Within GGA-PBEsol, NiPdPtFe [Pmmm] (-3% biaxial strain in the (010) plane) is found to have a magnetic moment of 1.14 Bohr magnetons per atom. Within GGA-PBEsol, α-NiS (-1.2% biaxial strain in the (11-20) plane) is found to have a lowest q = 0 optical phonon frequency ν_opt (minus sign if imaginary) of 76.57 cm-1. Within PET-OMAD-S+D3(BJ) (machine-learned potential), WSSe [Cm] (+3% uniaxial strain along [010]) is found to have a total energy per atom referenced to zero strain of 10.10 meV atom⁻¹ and a uniaxial stress σ (positive in tension) of 6.106 GPa. ordered InP0.5As0.5 [P-4m2] was studied in DFT-LDA, where its V/N equals 25.9 Å3/atom. Within PET-OMAD-S (machine-learned potential), PbCs2BrI5 [I4mm] is found to have an elastic modulus C11 of 12.88 GPa, an elastic modulus C12 of 14.43 GPa, an elastic modulus C13 of 8.25 GPa, an elastic modulus C33 of 13.79 GPa and an elastic modulus C44 of 5.43 GPa. Within MACE-MPA-0 (machine-learned potential), Sr2NaO6Br [Fm-3m] is found to have a longitudinal sound velocity v_l (polycrystalline) of 5.742 km/s, a speed of sound (shear waves, polycrystal) of 3.231 km/s and a Debye temperature derived from elastic moduli of 457.5 K. Within GW (G₀W₀@PBE), 1T-HfS2 [P-3m1] is found to have a calculated energy gap of 1.68 eV. Measurements on it find a band gap of 1.7 eV. Mo2Sr3O9 [R-3c] (at 6 GPa) was studied in DFT-LDA, where its calculated lowest direct band-gap energy E_dir equals 2.733 eV. Within GGA-PBE, NiPdGe2 [P2_1/m] is found to have a V/N of 15.3 Å3/atom. Within r²SCAN, LaCu2 [P6/mmm] is found to have a lowest q = 0 optical phonon frequency ν_opt (minus sign if imaginary) of 107.5 cm-1. Within GGA-PBE, ordered Sn0.25Si0.75 [R3m] (+1.5% uniaxial strain along [0001]) is found to have a total energy per atom referenced to zero strain of 2.296 meV atom⁻¹ and a uniaxial stress σ (positive in tension) of 2.050 GPa. Within GGA-PBEsol, hexagonal LiO (+1.5% biaxial strain in the (0001) plane) is found to have a total energy per atom referenced to zero strain of 1.955 meV atom⁻¹ and an average in-plane normal stress (+ tensile, − compressive) of 3.263 GPa. ZnY2P2Br2 [R3m] was studied in TPSS (remark: doubtful: the gap is so narrow that the bands may be inverted), where its harmonic mean of the directional hole effective masses equals 2.108 m₀. ordered CdSe0.5Te0.5 [R-3m] was studied in GGA-PBE, where its V/N equals 26.3 Å3/atom. GaN [P-6m2] was studied in GW (G₀W₀@PBE), where its calculated energy gap equals 2.26 eV. Experimentally, GaN (2H, P63mc) has a band gap of 3.44 eV (direct). cubic ZrBaO3 [Pm-3m] (+2.4% biaxial strain in the (110) plane) was studied in GGA-PBE (remark: without LO-TO splitting), where its maximum zone-center phonon frequency (no LO-TO splitting) equals 459 cm-1. As measured, unstrained ZrBaO3 (cubic perovskite, Pm-3m) has a highest zone-centre phonon of 516 cm⁻¹ (single crystal, infrared reflectivity with Kramers-Kronig analysis).